Simulation summary

Formula	Space group	System	observed	Method	Remark	Result
HfSi	I4_1/amd	-	HfSi (Pnma): volume = 16.97 Å³/atom (diffraction)	r2SCAN	-	average volume per atom 16.9 Å^3/atom
Fm-3m Co2FeAl(100) on Fm-3m NaCl(100)	-	-	-	r²SCAN+rVV10	-	minimum distance across the interface d_min 2.60 angstrom; interfacial dipole energy 1.46 eV
Pd4P	Cmmm	(021) surface	-	r2SCAN	-	surface energy 1.41 J/m^2
AgScO2(01-12) with a barium fluoride (111) overlayer, fit 2	-	-	-	r²SCAN+rVV10 with HSE06 band edges	-	valence band step from the substrate to the film -3.63 eV; conduction band step from the substrate to the film 1.68 eV
Fm-3m Al(100) on Cmc21 Mg2PN3(100)	-	-	-	r²SCAN+rVV10 with HSE06 band edges	this method failed a lab check: a barrier's change between two metals on one substrate	Schottky barrier Φn 2.59 eV; Schottky barrier Φp 2.56 eV
NbS	P-6m2	-	-	r2SCAN	the crystal is unstable	energy liberated by reaction with solid Al 2.19 eV per Al atom
1L-ZrSe2 supported on zirconium nitride (100)	-	-	-	r²SCAN+rVV10	-	work of separation without relaxation 1.69 J/m^2; interfacial spacing 2.78 angstrom; work function Φ of the contact 2.20 eV; vacuum level shift on adding the 2D layer 2.76 eV
AlNa4Si7ON11	P1	-	-	r2SCAN	-	D_calc 3.14 g/cc; cohesive energy (E_coh) 5.37 eV per atom
In3Th	Pm-3m	-	-	r2SCAN	-	E_form -0.46 eV per atom
BeGeN2	R3m	-	BeGeN2 (Pmc21): band gap = 4.9 eV (powder, diffuse reflectance)	r²SCAN+rVV10	-	calculated band-gap energy 2.30 eV
In2Zr6N	Fm-3m	-	-	r2SCAN	-	D_calc 7.19 g/cc; decomposition energy (negative if stable) 79 meV per atom; cohesive energy (E_coh) 5.50 eV per atom; DOS at EF 0.91 per eV per atom
TeO3	P321	-	TeO3 (amorphous, α): density = 5.075 g/cm³ (289 K)	r²SCAN+rVV10	-	D_calc 6.60 g/cc; decomposition energy (negative if stable) 38 meV per atom; cohesive energy (E_coh) 3.74 eV per atom